DFT results

vdW-DF-cx predicts that tetragonal Ta$_{2}$Mn [I4/mmm, No. 139] has an elastic Debye temperature of 353.6 K.

PET-OMat-S (machine-learned potential) predicts that cubic Cr$_{2}$As [Fm$\bar{3}$m, No. 225] (remark: not the ground state) has an elastic Debye temperature of 374.9 K.

PBEsol predicts that Ir2Pb [Pnma] (on the lattice of Ir2Sn) has an elastic Debye temperature of 262.2 K.

PBEsol gives monoclinic LuSbO$_{4}$ [P2$_{1}$/c, No. 14] (at the lattice parameters of LuBiO$_{4}$) an elastic Debye temperature of 317.2 K.

r2SCAN predicts that orthorhombic La$_{2}$Ti$_{2}$HfZrPt$_{4}$ [C222, No. 21] has an elastic Debye temperature of 227.2 K.

PBEsol predicts that orthorhombic Ba$_{3}$Al$_{2}$Ge$_{2}$ [Immm, No. 71] has an elastic Debye temperature of 223.5 K.

r2SCAN predicts that monoclinic Mg$_{2}$SbN$_{3}$ [C2/c, No. 15] has an elastic Debye temperature of 560.6 K.

r2SCAN gives orthorhombic InTaO$_{4}$ [Cmcm, No. 63] an elastic Debye temperature of 319.8 K.

PBEsol predicts that rhombohedral CsBiSSe [R3m, No. 160] has an elastic Debye temperature of 195.0 K.

PBEsol predicts that TiO2-II [Pbcn] has an elastic Debye temperature of 694.0 K. Experiment gives TiO2 (rutile, P42/mnm) a Debye temperature of 752 K (350 to 700 K, calorimetric, average from high-temperature heat capacity, heat capacity Debye fit).

PBEsol predicts that orthorhombic HfV$_{4}$Mo [Cmmm, No. 65] has an elastic Debye temperature of 359.3 K.

PBEsol gives tetragonal K$_{5}$AgO$_{2}$Te [P4/mmm, No. 123] an elastic Debye temperature of 212.2 K.

r2SCAN predicts that BaCaCu4O6 [P21/m] has an elastic Debye temperature of 300.4 K.

r2SCAN gives monoclinic Sr$_{2}$Ca$_{3}$Ni$_{2}$ [C2/m, No. 12] an elastic Debye temperature of 201.3 K.

PBEsol gives orthorhombic MgCdHgSe$_{3}$ [C222$_{1}$, No. 20] (at the lattice parameters of MgCdHgS$_{3}$) an elastic Debye temperature of 161.7 K.

SevenNet-l3i5 (machine-learned potential) predicts that triclinic MnNi$_{4}$Au [P$\bar{1}$, No. 2] (remark: not the ground state) has an elastic Debye temperature of 303.8 K.

PBEsol gives monoclinic Rb$_{2}$PbHfSe$_{4}$ [P2/m, No. 10] (at the lattice parameters of K$_{2}$PbHfSe$_{4}$) an elastic Debye temperature of 218.5 K.

HSEsol+SOC gives tetragonal ZrGaAl$_{2}$ [P4/mmm, No. 123] an elastic Debye temperature of 446.4 K.

PBEsol predicts that orthorhombic Ni$_{2}$Ru$_{3}$ [Immm, No. 71] has an elastic Debye temperature of 513.6 K.

r2SCAN predicts that monoclinic Sr$_{2}$LuAsO$_{6}$ [C2/m, No. 12] has an elastic Debye temperature of 396.7 K.

PBEsol predicts that YCuGeS3 [P21/m] (on the lattice of YCuSnS3) has an elastic Debye temperature of 251.4 K.

HSE06 gives orthorhombic BaNiPb$_{2}$ [Cmcm, No. 63] an elastic Debye temperature of 177.8 K.

PBEsol predicts that monoclinic Al$_{2}$Ge$_{2}$O$_{7}$ [C2/m, No. 12] (at a pressure of 9 GPa) has an elastic Debye temperature of 644.0 K.

PBEsol predicts that tetragonal HfPd$_{2}$In [P4/mmm, No. 123] has an elastic Debye temperature of 231.2 K. Experimentally, HfPd2In (Heusler, Fm-3m) has a Debye temperature of 243 K (ceramic, calorimetric, specific heat).

PBEsol gives cubic MnIrCoSn [F$\bar{4}$3m, No. 216] an elastic Debye temperature of 322.7 K.

PET-OMat-S (machine-learned potential) gives monoclinic Fe$_{3}$Pb$_{4}$ [C2/m, No. 12] an elastic Debye temperature of 191.6 K.

r2SCAN predicts that K4Co7O16 [P21] has an elastic Debye temperature of 400.6 K.

vdW-DF-C09 gives tetragonal MgHg$_{2}$ZnTe$_{4}$ [I$\bar{4}$, No. 82] an elastic Debye temperature of 152.0 K.

SevenNet-l3i5 (machine-learned potential) gives orthorhombic Sn$_{2}$Ge$_{3}$Si$_{3}$ [Amm2, No. 38] an elastic Debye temperature of 275.4 K.

r2SCAN predicts that monoclinic Bi$_{2}$InS$_{4}$Cl [C2/m, No. 12] has an elastic Debye temperature of 201.8 K.

HSE06 gives tetragonal Cs$_{2}$Na$_{2}$Mg$_{4}$Sb$_{3}$As [I4mm, No. 107] an elastic Debye temperature of 165.2 K.

r2SCAN gives monoclinic La$_{4}$SbP$_{2}$Te [P2/m, No. 10] an elastic Debye temperature of 272.2 K.